Compound; Symmetry; Case; measured; Method; Remark; Result
Mg3Al4; C2/m; -; -; optB86b-vdW; -; DOS within ~0.4 eV of EF 0.389 states/eV per atom
NbMoS4; R3m, #160; neutral S vacancy (site 3 of 4), 24-atom cell; -; vdW-DF-cx; -; DOS within ~0.4 eV of EF 0.476 states/eV per atom
NaGa4; I4/mmm; (100) surface, 6.3 Å film; -; DFT-r2SCAN; -; "mean distance to the closest neighbouring atom 2.685 Å; height difference between the highest and lowest nuclei in the film 4.529 Å; minimum nearest-neighbour distance 2.487 Å"
CdHgZnS3; P3m1, #156; (11-20) surface plane, 4.0 Å film; -; DFT-PBE; -; electron affinity χ 3.94 eV
AlCl3; -; sheet, under +1% of biaxial strain in its plane; -; HSE06@PBE; -; valence band maximum below the vacuum level 8.94 eV
Al2GeSiO7; Cm; -; -; DFT (LDA); -; calculated E_gap 3.60 eV
HfTaC2; P-4m2, #115; -; -; MS2; doubtful: it includes the strain energy of another functional's geometry; mixing enthalpy with respect to F-43m HfC and F-43m TaC -34.45 meV atom⁻¹
ferroelectric sodium nitrite; -; C substituting for N, 1 in 8; -; DFT-PBE; doubtful: it includes the strain energy of another functional's geometry; substitutional energy -0.75 eV
tetragonal double perovskite Sr2GaSbO6; -; (100) surface plane, 11.0 Å film; -; DFT-r2SCAN; -; electron affinity χ 4.66 eV
Al2NP; R-3m, #166; (11-20) surface plane, 7.8 Å film; -; DFT-PBEsol; -; specific surface energy 0.93 J/m²
rock-salt SrS; Fm-3m; -; volume 27.27 Å³/atom (diffraction); PBE+D3; doubtful; volume per atom 27.7 Å³/atom
ZrSeTe; P3m1, #156; two-dimensional structure, 3 layers; -; DFT-PBEsol; -; DOS within ~0.2 eV of EF 0.258 states/eV per atom